Calculated properties

| compound | symmetry | system | functional | remark | result | expt. |
|---|---|---|---|---|---|---|
| Fe3Ge | Pm-3m, cubic | - | DFT-LDA | - | density of states within about 0.2 eV of the Fermi energy 0.837 states/eV per atom; mean Fermi velocity ⟨vF⟩ 2.777 10⁵ m/s; spin polarisation near the Fermi level -31.25 %; largest local spin magnetic moment μ_spin 2.335 μ_B | ordered moment 2.2 μB (for Fe, by magnetisation measurements) |
| KNdTe2 | R-3m | - | r2SCAN+D4 | - | largest local spin magnetic moment μ_spin 2.745 μ_B | - |
| Al3BN4 | - | 2D form | DFT (PBEsol) | - | CBM depth below vacuum 2.44 eV | - |
| gray selenium | - | - | PBE+D3(BJ) | - | calculated largest eigenvalue gap in the neighborhood of the Fermi level 0.997 eV; calculated gap between the highest occupied and lowest unoccupied levels 0.997 eV | band gap 1.85 eV (300 K) |
| SbAs4 | C2/m | neutral Sb vacancy, 30-atom cell, Sb-rich | DFT (PBE) | - | defect formation enthalpy ΔHf 0.90 eV | - |
| Pd3Pb2S2 | R-3m | neutral Pb vacancy (8-fold site), 28-atom cell, from the pure elements | DFT (PBEsol) | - | defect formation enthalpy ΔHf 1.86 eV | - |
| Cu4OS | P-43m, cubic | (110) face, 6.4 Å slab | PBE+U+D3(BJ) | - | CBM depth below vacuum 4.19 eV | - |
| Al2PbGeI2 | P3m1 | - | PBE+D3(BJ) | - | density of states within about 0.2 eV of the Fermi energy 0.290 states/eV per atom | - |
| Ti2ZrHf2S10 | C2, monoclinic | 2D form, 1-layer slab | rev-vdW-DF2 | - | CBM depth below vacuum 5.78 eV | - |
| TiVSi2 | Pmmm, orthorhombic | neutral Ti_V, periodic cell with 32 atoms | DFT (PBE) | - | mean outward relaxation of the nearest neighbours around the defect 0.035 angstrom; maximum host-atom displacement 0.052 angstrom | - |
| NbZrO4 | P-4m2, tetragonal | neutral V_Zr, 24-atom supercell, elemental reference states | DFT (PBE) | doubtful: it includes the strain energy of another functional's geometry | defect formation enthalpy ΔHf 4.62 eV | - |
| FeNi | - | (101) thin film, around 10 Å thick, {111} surface in the parent cubic setting, substitutional Mn on the outermost Fe sites | r2SCAN meta-GGA | - | WF 4.73 eV | - |
| HgK4As2 | R-3m, rhombohedral | - | PBE0@PBE | - | calculated band-gap energy 2.02 eV | - |
| Sn3SiGe2C6 | Cm, monoclinic | B_Ge, 1/6 substitution | PET-OMat-S (machine-learned potential) | doubtful: the cell isn't fully relaxed | substitution energy 1.57 eV | - |
| ScCl3 (scandium chloride) | R-3, rhombohedral | 2D form, 4-layer | r2SCAN+rVV10 | - | CBM depth below vacuum 4.25 eV | - |
| 3R-molybdenum disulfide | R3m, rhombohedral | - | r2SCAN+rVV10 | - | calculated band-gap energy 0.85 eV | - |
| WMo4 | I4/m | (110) surface, 14.8 Å film | RPBE | - | density of states within about 0.2 eV of the Fermi energy 0.731 states/eV per atom | - |
| In2SeS | R3m, rhombohedral | - | r2SCAN+D3(BJ) | - | calculated band-gap energy 0.94 eV | - |
| ZnSiN2 (zinc silicon nitride) | P3m1, trigonal | (11-20) face, 4.6 Å slab | HSE06@PBE | - | calculated band-gap energy 2.51 eV | - |
| MoWSe4 | P-6m2, hexagonal | Re_Mo, 1/4 substitution | PBE+D3(BJ) | - | cell parameter a 3.264 angstrom; c lattice constant 12.72 angstrom; mean dopant–neighbour distance over the 6 closest atoms 2.517 angstrom; change in average atomic volume -1.019 % | - |
| CrMoSi2 | P2_1, monoclinic | - | DFT (PBEsol) | - | volume 13.1 Å³/atom | - |
| Y2GeSiO7 | Cm, monoclinic | N_O (site 1 of 5), 1/21 substitution | DFT (PBE) | doubtful | calculated gap between the highest occupied and lowest unoccupied levels 1.081 eV | - |
| α-lead(II) oxide | - | 2D form, 3-layer | rev-vdW-DF2 | - | average nearest-neighbor distance 2.339 angstrom; thickness d from the bottommost to the topmost atom 12.72 angstrom; mean spacing of neighbouring layers 5.158 angstrom | - |
| PtNa2H6 | Fm-3m, cubic | (110) face, 5.1 Å slab | DFT-LDA | - | valence band maximum below the vacuum level 6.22 eV | - |
| Al3GaAs4 | Cm | - | PBEsol+D3 | - | formation energy referenced to the P63mc phases of GaAs and AlAs 2.105 meV/atom | - |
| MoReS2Te2 | Cm | sheet, 2 layers | PBE+rVV10L | doubtful | WF 3.92 eV | - |
| Rh2Y | Fd-3m, cubic | neutral V_Rh, periodic cell with 24 atoms | PW91 | - | density of states within about 0.4 eV of the Fermi energy 0.731 states/eV per atom | - |
| Ta2Si (ditantalum silicide) | I4/mcm, tetragonal | (100) face, 9.2 Å slab | DFT (PBE) | - | density of states within about 0.2 eV of the Fermi energy 0.869 states/eV per atom | - |
| GaInSSe | P3m1, trigonal | 2D form, 4-layer | PBE+D3(BJ) | doubtful | valence band maximum below the vacuum level 6.06 eV | - |
| ZrHf2CN2 | P-3m1, trigonal | (10-10) face, 11.3 Å slab | r2SCAN+rVV10 | - | calculated band-gap energy 0.00 eV | - |
| ilmenite-type sodium niobate | - | (10-11) face, 17.9 Å slab | DFT (PBE) | - | valence band maximum below the vacuum level 6.51 eV | - |
| BiSbSeTe2 | P2_1/m, monoclinic | 2D form, 2-layer | r2SCAN+D3(BJ) | - | CBM depth below vacuum 4.42 eV | - |